First-principles data

r²SCAN+rVV10 predicts that I3 K1 Y1 (P6₃22, hexagonal) has a smallest eigenvalue of the plasma frequency tensor of 0.62 eV and an integrated solar absorptance A_sol of an optically flat surface of 80 %.
derived from r²SCAN and from Eliashberg theory (on PBEsol's linear response) gives P1 Rh2 (Fm3̄m, cubic) a μ₀H_c(0 K) of 0 mT.
DFT-PBEsol gives Heusler CuAuZn₂ (Fm3̄m, cubic) a V/N of 13.9 Å³ per atom. As measured, CuAuZn2 (Fm-3m) has a volume of 14.38 Å³/atom (diffraction).
DFT-r2SCAN gives Na2MgSiS4 (C2) an optical dielectric constant calculated with r2SCAN of 3.73.
Boltzmann equation in PET-MAD, on a structure that the potential relaxed and DFT didn't gives Ca6 Cl13 Tl1 (R3̄, rhombohedral) (temperature: 300) a Tr(κL)/3 at 300 K (BTE, ML interatomic potential) of 0.54 W/m·K, a lattice thermal conductivity along the most conductive direction at 300 K from the Boltzmann transport equation with a machine-learned potential of 0.60 W/m·K, a lattice thermal conductivity along the least conductive direction at 300 K (BTE, machine-learned potential) of 0.52 W/m·K, a κL,max/κL,min at 300 K (MLIP, BTE) of 1.16, an isotopically pure mean κL at 300 K (MLIP, BTE) of 0.55 W/m·K and a MLIP-BTE average phonon linewidth normalized by frequency at 300 K of 6.1 %.
DFT-HSE06 gives F7 In2 K1 (Cmmm, orthorhombic) a calculated Eg^dir of 6.20 eV.
DFT-PBEsol gives Ca2MgPt2 (Immm) a ρ(300 K) for 8 nm × 8 nm wire of 18.5 micro-ohm cm.
QSGW gives chalcopyrite CuAlSe₂ a calculated band-gap energy of 2.92 eV. In experiments on it, the band gap is 2.65 eV (chalcopyrite, 110 K, direct).
r²SCAN+rVV10 gives TlGeCl3 (R3c) a V/N of 28.3 Å³ per atom.
r²SCAN+D4 predicts that Mo2 Se6 W1 (P6̄m2, hexagonal) has a conduction-band effective mass of 0.88 m₀.
DFT-PBEsol gives BaAuSi (P-6m2) a V/N of 26.3 Å³ per atom.
isotropic Eliashberg theory in r²SCAN gives As2 P3 S1 Sn6 (Cmmm, orthorhombic) an isotropic Eliashberg Tc of 6.3 K.